Computed values

* barium indium oxide BaIn₂O₄ (Fd3̄m, #227): DSH calculated smallest direct gap 4.418 eV [experimental value: BaIn2O4 (monoclinic, P21/c): band gap 2.8 eV (powder, diffuse reflectance)]
* In2Al2AsP3 (P-4m2): PBE0 calculated band gap 2.89 eV
* intermetallic Mo₂IrZn (P4/mmm, #123): LDA density of states within about 0.2 eV of the Fermi level 0.882 states/eV per atom, mean Fermi velocity 3.752 10⁵ m/s
* hafnium ruthenium nickel silicide HfRuNiSi₂ (I4̄m2, #119): PBEsol bulk modulus 203 GPa
* yavapaiite-type BaHfP₂O₈: QSGW calculated band gap 8.99 eV
* Sr₂Ag₂PAs (P6̄m2, #187): r2SCAN lowest optical phonon at the zone centre (negative if imaginary) 68.86 cm⁻¹
* hafnium aluminum silicide HfAlSi (Fdd2, #43): PET-OMAD-S (machine-learned potential) bulk modulus 119 GPa
* hcp Pd (P63/mmc): HSE06 calculated band gap 0.00 eV [experimental value: Pd (Fm-3m): band gap 0 eV (a metal, no gap)]
* scandium gallium aluminum nitride ScGaAl₂N₄ (Cmmm, #65): PET-OMat-S (machine-learned potential) lowest optical phonon at the zone centre (negative if imaginary) 163.0 cm⁻¹, mean lattice thermal conductivity at 300 K 10.77 W/(m K), mean lattice thermal conductivity at 300 K with a single isotope of each element 10.82 W/(m K)
* cesium zinc indium chloride CsZnInCl₆ (P312, #149): B1WC calculated band gap 5.06 eV
* intermetallic YZnIn₂ (C2/m, #12): HSE06 density of states within about 0.4 eV of the Fermi level 0.293 states/eV per atom
* CuZn2GaTe4 (I-42m), +1.6% biaxial strain in the (100) plane: PBEsol (remark: without LO-TO splitting) highest zone-center phonon 197 cm-1
* copper zinc tin sulfide Cu₂ZnSnS₄ (I4̄2m, #121): r2SCANh calculated band gap 1.07 eV
* Rb₂HfCl₂I₄ (C2/m, #12), -1% uniaxial deformation along [100]: PBEsol calculated band gap 2.27 eV
* ZrTiSe3S3 (Pm): PET-OMAD-S+D3(BJ) (machine-learned potential) shear modulus (Hill average) 31.77 GPa, Young's modulus (Hill average) 78.82 GPa, highest zone-centre vibration of the computed cell 402.3 cm⁻¹, Poisson's ratio (Hill average) 0.240
* titanium tin selenide TiSn₂Se₆ (C2/m, #12), -3.6% uniaxial deformation along [010]: r2SCAN+D3(BJ) longest distance from Se to its first shell of neighbours 2.751 Å, mean transverse strain 1.085 %
* InGa4P5 (R3m): GFN1-xTB (tight binding) shear modulus (Hill average) 37.10 GPa, Young's modulus (Hill average) 94.75 GPa, elastic constant C11 123.8 GPa, elastic constant C12 44.92 GPa, elastic constant C13 39.54 GPa, elastic constant C33 141.7 GPa
* Sn₂PtS₄Se₂ (P3m1, #156), same cell size and shape as Ti₂PtS₄Se₂: HSE06+D3(BJ) calculated band gap 0.90 eV
* Lu2RuNi3 (R-3m), -1.2% biaxial strain in the (10-10) plane: r2SCAN lowest optical phonon at the zone centre (negative if imaginary) 101.3 cm⁻¹
* intermetallic ZrPtGa (P6₃/mmc, #194), +1.5% uniaxial deformation along [112̄0]: HSE06 (remark: without LO-TO splitting) highest zone-center phonon 256 cm-1
* niobium oxide Nb₂O₅ (Fdd2, #43): r2SCAN (remark: doubtful: it relaxed to a cell whose proportions differ from the given one's by over 8%; without LO-TO splitting) highest zone-center phonon 1000 cm-1 [experimental value: Nb2O5 (H, P2/m): highest zone-centre phonon 995 cm⁻¹ (298 K)]
* HfNH (F4̄3m, #216): HSE06 lowest optical phonon at the zone centre (negative if imaginary) 396.1 cm⁻¹
* intermetallic TiRu₂RhAl₂ (Cmmm, #65): HSE06 elastic Debye temperature 538.6 K
* GeSiC₂ (P4̄m2, #115), pressure: 2.5 GPa: r2SCAN0 calculated band gap 3.24 eV
* intermetallic LiNbRhGa (F4̄3m, #216): PBEsol elastic constant C44 121.6 GPa, Poisson's ratio (Hill average) 0.289, longitudinal speed of sound in a polycrystal 5.852 km/s, transverse speed of sound in a polycrystal 3.188 km/s, elastic Debye temperature 439.8 K
* intermetallic Fe₅Ga (C2/m, #12): PET-OMat-S (machine-learned potential) (remark: without LO-TO splitting) highest zone-center phonon 309 cm-1
* Cs₂Sr₂PBi (P4mm, #99): PBEsol calculated smallest direct gap 0.956 eV
* full-Heusler NbFe₂Al, (110) in-plane biaxial strain of +2%, no out-of-plane cell relaxation: OFR2 energy relative to the unstrained cell 15.55 meV/atom, mean in-plane stress, positive in tension 10.12 GPa
* beryllium zinc sulfide BeZnS₂ (P4̄m2, #115): SG4 volume 16.5 Å³/atom
* intermetallic BaCa₂Bi₂ (P3̄m1, #164): HSE06 calculated smallest direct gap 1.654 eV, hole mass (harmonic mean over directions) 0.333 m_e
* Ca₆GeO₈ (Fm3̄m, #225): HLE17 (remark: doubtful) hole mass (harmonic mean over directions) 1.702 m_e
* HfZr₄S₃Se₇ (P3m1, #156): r2SCAN+rVV10 volume 24.7 Å³/atom